Benchmark for BaTb2NiO5 (Immm)

Volume
- calculated, r²SCAN+U: 13.82 Å³/atom
- calculated, r²SCAN: 13.73 Å³/atom
- calculated, r²SCAN+rVV10: 13.58 Å³/atom
- expt.: 13.90 Å³/atom (diffraction)